First-principles data

Formula  Symmetry  System  Theory  Remark  Result  observed
CaCdGa3  I-4m2  -  r2SCAN+SOC  -  calculated band gap 0.00 eV  -
HgGaBr4  P-1  +1.5% biaxial strain in the (001) plane  rev-vdW-DF2  -  volume 31.9 Å³ per atom  -
BeCuGaS3  Cc  on the lattice of BeCuGaSe3  r2SCAN  -  mean distance to the nearest neighbour 2.269 Å; mean distance from the S site to its 4 nearest neighbours 2.361 Å  -
NbMo2Se4Te2  P3m1  -  LDA  doubtful: it includes the strain energy of another functional's geometry  formation energy -0.57 eV per atom  -
Ag2CuNbS3Te  Cm  Cm order with 50% unlike pairs  optPBE-vdW  -  calculated band gap 1.40 eV  -
Na2SnS2Te  Imm2  on the lattice of Ag2SnS2Te  PBEsol  doubtful  hole mass (harmonic mean over directions) 1.758 m_e  -
Br4Li2Mg  Cmmm  -  HSE06+BSE  -  refractive index at 589 nm with excitons 2.020  -
PtMo2Se2Te4  P-6m2  -  mBEEF  doubtful: it includes the strain energy of another functional's geometry  formation energy -0.14 eV per atom  -
GeNi  P213  +2% uniaxial strain along [111]  PBEsol  -  volume 12.7 Å³ per atom  unstrained GeNi (Pnma): volume = 13.40 Å³/atom (diffraction)
BeMg2Te3  Cmc21  -  r2SCAN  -  density 4.108 g/cm³; mean distance to the nearest neighbour 2.577 Å; lattice constant a 13.17 Å; lattice constant b 7.600 Å; lattice constant c 7.112 Å; mean distance from the Mg site to its 4 nearest neighbours 2.796 Å  -
PtTe4Ti  P2/m  at 6 GPa  LDA  -  calculated band gap 0.00 eV  -
KSe2V  P63/mmc  -  GW (G₀W₀@PBEsol)  -  calculated smallest direct gap 0.855 eV  -
Co2NbRu4Ti  Pmm2  -  SevenNet-0 (machine-learned potential)  -  bulk modulus 225 GPa  -
ordered Mg0.5Zn0.5Se  Pmc21  -  r2SCAN  -  electron effective mass 0.18 electron masses  -
TiOF  P41212  -  LDA  -  magnetic moment 0.31 μB per atom  -
IrNi3Cu3Al  R3m  -  r2SCAN  -  volume 11.7 Å³ per atom  -
InPt6Sb  P4/mmm  -  SCAN+rVV10  doubtful: it includes the strain energy of another functional's geometry  formation energy -0.29 eV per atom  -
wurtzite BeSe  P63mc  -  TPSSh  -  calculated smallest direct gap 4.931 eV  BeSe (zincblende, F-43m): smallest direct gap = 5.5 eV (direct gap at zone centre)
Cs2PbS4Zn2  C2/m  +0.8% biaxial strain in the (001) plane  LDA  -  electron effective mass 0.49 electron masses  -
AsBi3S3  P21/m  -  r2SCAN  -  formation energy -0.27 eV per atom  -
BiSbSe2Te  P3m1  -  r2SCAN+D3(BJ)  -  bulk modulus 33 GPa  BiSbSe2Te (alloy, R-3m): bulk modulus = 46.5 GPa (high-pressure X-ray diffraction)
WRuCu  I4mm  -  r2SCAN+rVV10  -  density of states within about 0.2 eV of the Fermi level 0.901 states/eV per atom; mean Fermi velocity 2.225 10⁵ m/s  -
CeCo3B2  P6/mmm  +2% biaxial strain in the (0001) plane  PET-OMat-S (machine-learned potential)  -  volume 11.2 Å³ per atom  unstrained CeCo3B2 (P6/mmm): volume = 11.23 Å³/atom (diffraction)
Sr2Pt3Sb4  P-4m2  -  PBEsol+SOC  -  density of states within about 0.2 eV of the Fermi level 0.446 states/eV per atom  -
GdPd2Si2  I4/mmm  -  HSE03  -  density of states within about 0.2 eV of the Fermi level 0.378 states/eV per atom; spin polarisation near the Fermi level -6.33 %; largest spin moment on one atom 7.102 μB  -
Ge4NbNi4W3  Pm  -  r2SCAN  -  density of states within about 0.4 eV of the Fermi level 0.432 states/eV per atom  -
MnNF  Pmn21  at 4 GPa  PBEsol  doubtful: it relaxed to a cell whose proportions differ from the given one's by over 8%  magnetic moment 0.00 μB per atom  -
CdMgO6Zn4  P3  -  LAK  doubtful: it includes the strain energy of another functional's geometry  formation energy -1.91 eV per atom  -
Mg2GeSiO6  Cc  -1.2% uniaxial strain along [001]  r2SCAN  -  lattice constant a 9.504 Å; lattice constant b 8.920 Å; lattice constant c 5.014 Å; density 3.914 g/cm³; mean distance to the nearest neighbour 1.743 Å; shortest distance from Mg to its first shell of neighbours 1.987 Å  -
CdPb4S3Se2  I4/mmm  +2.4% uniaxial strain along [001]  r2SCAN  -  volume 27.5 Å³ per atom  -
O3Y2  Pbca  -  PBEsol  -  calculated band gap 4.50 eV  O3Y2 (Ia-3): band gap = 5.6 eV (approximate value)
O8Sb2SnSr  C2/m  -  HSE06  -  calculated band gap 3.33 eV  -